Compound	Space group	System	Method	Remark	Result	observed
Au4 Sc3 Ti1	No. 123	-	SOGGA	doubtful: it includes the strain energy of another functional's geometry	ΔH_f -0.66 eV atom⁻¹	-
Cu2 S1 Se1 Sn1 Te2 Zn1	No. 8	-	MACE-MPA-0 (machine-learned potential)	-	lowest optical-branch frequency at the BZ center (negative for an imaginary mode) 54.66 cm-1	-
In5P4Sb	Imm2	-3.6% biaxial strain in the (100) plane, other dimensions held	r²SCAN	-	average nearest-neighbour interatomic distance 2.516 Å; shortest In–neighbor distance in the first coordination shell 2.492 Å; longest In–X distance (X = first-shell neighbor) 2.728 Å	-
scandium orthoniobate (ScNbO₄)	No. 12	-	BLYP	-	cell volume per atom 14.4 Å3/atom	-
Pb1 S3 Sn1 Tl2	No. 8	-	LDA	-	max. Γ phonon freq. (computed cell) 249.9 cm-1	-
Mg2 S1 Se4 Zn3	No. 160	+0.8% (101̄0) biaxial strain	HSE06	-	calculated direct band gap 2.551 eV; E(ε) − E(0) 0.950 meV per atom; mean biaxial stress (tension positive) 0.796 GPa	-
KNaPH	P3m1	-	MACE-MPA-0 (machine-learned potential)	-	G_VRH 9.15 GPa; modulus of elasticity (Hill average) 23.82 GPa; C11 49.20 GPa; C12 24.81 GPa; C13 6.85 GPa; C33 24.31 GPa	-
F2 O6 P2 Se1	No. 147	-	SevenNet-l3i5+D3(BJ) (machine-learned potential)	-	cell volume per atom 13.4 Å3/atom	-
WC-type MoN	P-6m2	+1.5% shear strain between [1-100] and [11-20]	HSE06	without LO-TO splitting	top zone-centre optical mode 523 cm-1	-
Ba2 O7 Sb2	No. 74	-	r²SCAN	without LO-TO splitting	top zone-centre optical mode 735 cm-1	-
W2CoIrNi2Si6	Fmm2	-	r²SCAN	-	DOS near E_F (about ±0.4 eV) 0.590 states/eV per atom; max. Γ phonon freq. (computed cell) 388.8 cm-1; formation energy referenced to the Pmm2 phases of WCoNiSi₃ and WIrNiSi₃ 2.652 meV per atom	-
Cl1 I5 In2 K1 Y1	No. 1	-	HSE06	-	ΔH_f -1.35 eV atom⁻¹	-
As1 Au1 Sr1	No. 187	constrained to the SrAuP lattice	vdW-DF-cx	-	DOS near E_F (about ±0.2 eV) 0.232 states/eV per atom	-
Cd1 Mg2 Te4 Zn1	No. 38	-	DD-RSH-CAM	-	calculated energy gap 2.73 eV	-
Cd2 Hg1 S2 Te1	No. 44	+3% (010) biaxial strain	GGA-PBEsol	-	cell volume per atom 28.6 Å3/atom	-
Fe2 I1 K1 O6	No. 146	-	SevenNet-0 (machine-learned potential)	doubtful: the cell is unstable against strain in DFT	G_VRH 19.62 GPa; modulus of elasticity (Hill average) 52.71 GPa; C11 146.2 GPa; C12 63.91 GPa; C13 13.90 GPa; C33 76.41 GPa	-
Au2 Ba1 In2 Mg1	No. 164	-	GGA-PBEsol	-	ΔH_f -0.53 eV atom⁻¹	-
Ag2 In4 Sc1	No. 123	-	r²SCAN	-	cell volume per atom 22.0 Å3/atom	-
corundum-type vanadium trioxide	No. 167	-2.4% (101̄0) biaxial strain	GGA-PBEsol	doubtful	E(ε) − E(0) 13.51 meV per atom; mean biaxial stress (tension positive) -9.045 GPa	-
Ge1 N4 Si1 Sr2	No. 82	-	AFQMC	-	crystal binding energy relative to isolated atoms 4.949 eV atom⁻¹	-
Hg4 S1 Te3	No. 160	constrained to the Cd₄STe₃ lattice	GGA-PBEsol	without LO-TO splitting	top zone-centre optical mode 242 cm-1	-
Al1 As1 Ga3 N3	No. 8	-	LDA	-	calculated energy gap 0.00 eV	-
Mg2BN2Br	C2/c	at 2 GPa	GGA-PBEsol	-	cell volume per atom 14.9 Å3/atom	-
BaSiF6	R-3m	+1% uniaxial strain along [0001]	PET-MAD-S 1.6 (machine-learned potential)	-	cell volume per atom 13.2 Å3/atom	unstrained BaSiF6 (R-3m): volume 13.08 Å³/atom (diffraction)